Computed values

Compound; Space group; Case; measured; Functional; Remark; Top optical phonon [cm-1]
AtBr3; Cmc2_1; -; -; PET-MAD-S 1.6+D3(BJ) (machine-learned potential); "doubtful: it relaxed to a cell whose proportions differ from the given one's by over 8%; without LO-TO splitting"; 193
Cs2MoOF5; I4mm; -1.2% biaxial strain in the (001) plane; -; PBEsol; without LO-TO splitting; 934
SiGe; Imm2; -1.6% biaxial strain in the (001) plane; Si0.5Ge0.5 (diamond-type random alloy, Fd-3m): highest zone-centre phonon 490 cm⁻¹ (film, 300 K, Raman scattering); PET-OMat-S (machine-learned potential); without LO-TO splitting; 454
Mn2OsSn; F-43m; -; -; HSE06; without LO-TO splitting; 235
NbWPd2; Pmmm; -; -; PBEsol; without LO-TO splitting; 222
HfZnAl2; I4/mmm; -; -; SevenNet-l3i5 (machine-learned potential); without LO-TO splitting; 278
Pt3Al; Pm-3m; -2.25% uniaxial strain along [111]; -; r2SCAN; without LO-TO splitting; 230
GeSi5; I-4m2; -; -; PBEsol; without LO-TO splitting; 495
wolframite-type nickel(II) molybdate; -; (010) in-plane biaxial strain of +1%; unstrained NiMoO4 (P2/c): highest zone-centre phonon 852 cm⁻¹ (polycrystal, 295 K, Raman spectroscopy); PBEsol; "not the ground state; without LO-TO splitting"; 777
ordered Ge0.625Si0.375; R3m; -1.2% uniaxial deformation along [11-20]; -; Tersoff (force field); without LO-TO splitting; 445
LiCuSc2S4; I-42m; same cell size and shape as LiCuSc2Se4; -; LDA; without LO-TO splitting; 310
LaScCu2O2Te2; P4mm; -; -; MACE-MPA-0 (machine-learned potential); without LO-TO splitting; 427
PdTl2F6; Fm-3m; -; -; PBEsol; without LO-TO splitting; 585
Rb2AcLaSe4; P2/m; -; -; r2SCAN; without LO-TO splitting; 154
RhNi7; Fm-3m; -; -; PET-OMat-S (machine-learned potential); without LO-TO splitting; 299
Y2Sc2InN5; Immm; -; -; PET-OMat-S (machine-learned potential); without LO-TO splitting; 584